Simulation summary

Task: estimate the LDA result for Cs₂TeCl₄Br₂ (space group No. 139).
Answer: calculated minimum direct band gap 2.499 eV

In the lab, HfSe2 (1T, P-3m1) shows a smallest direct gap of 2.02 eV (reflectivity).
Task: estimate the DD-r2SCANH result for HfSe₂ (hafnium selenide) (space group No. 122).
Answer: calculated minimum direct band gap 3.528 eV

Q: What does LAK give for Cd3SSeTe (space group Imm2)?
A: The calculated minimum direct band gap is 1.201 eV.

Q: What does r²SCAN give for RbZnSbI₆ (space group No. 149)?
A: The calculated minimum direct band gap is 2.619 eV.

Measurements on SnO2 (rutile, P42/mnm) find a band gap of 3.7 eV (0 K).
Q: What does r2SCAN50 give for SnO2 (space group Pnma)?
A: The calculated minimum direct band gap is 6.384 eV.

Q: What does GW (G₀W₀@r2SCAN) give for AlB₂N₃ (space group No. 156) (-1% (112̄0) biaxial strain)?
A: The calculated minimum direct band gap is 6.196 eV.

In experiments on LuPO4 (I41/amd) at ambient pressure, the band gap is 8.3 eV.
Task: estimate the LAK result for xenotime-type LuPO₄ (under an applied pressure of 4 GPa).
Answer: calculated minimum direct band gap 7.155 eV

Q: What does HSE give for ordered In₀.₅Al₀.₅P₀.₇₅As₀.₂₅ (space group No. 160) (+1.5% (0001) biaxial strain)?
A: The calculated minimum direct band gap is 1.613 eV, the strain energy per atom is 5.195 meV per atom and the mean in-plane stress (negative in compression) is 2.300 GPa.

Task: estimate the SCAN result for ordered MgSe₀.₅Te₀.₅ (space group No. 166).
Answer: calculated minimum direct band gap 1.921 eV

Task: estimate the SOGGA11-X result for MgH₄O₂BrCl (space group No. 8).
Answer: calculated minimum direct band gap 7.345 eV

Task: estimate the r2SCANh result for 1T-HfS₂ (-0.75% axial strain in the [112̄0] direction).
Answer: calculated minimum direct band gap 2.809 eV

Task: estimate the DD-PBE0+SOC result for ordered Si₀.₅Ge₀.₅O₂ (space group No. 1).
Answer: calculated minimum direct band gap 8.825 eV

Q: What does ωB97X give for Pb6CdSe7 (space group I4/mmm) (remark: doubtful: the k-mesh, or the interpolation on it, may be too coarse)?
A: The calculated minimum direct band gap is 7.650 eV.

When SrCu2O2 (I41/amd) is measured, the band gap is 3.2 eV (p-type).
Task: estimate the HSE03 result for SrCu2O2 (space group I41/amd) (+2% uniaxial strain along [001], other dimensions held).
Answer: calculated minimum direct band gap 3.012 eV

Task: estimate the HSE result for Rb2Na2MgZn3As4 (space group Fmm2) (at 4.5 GPa).
Answer: calculated minimum direct band gap 1.307 eV

Task: estimate the GLLB-SC result for BaSrTe2 (space group P4/mmm) (+2% uniaxial strain along [001]).
Answer: calculated minimum direct band gap 3.376 eV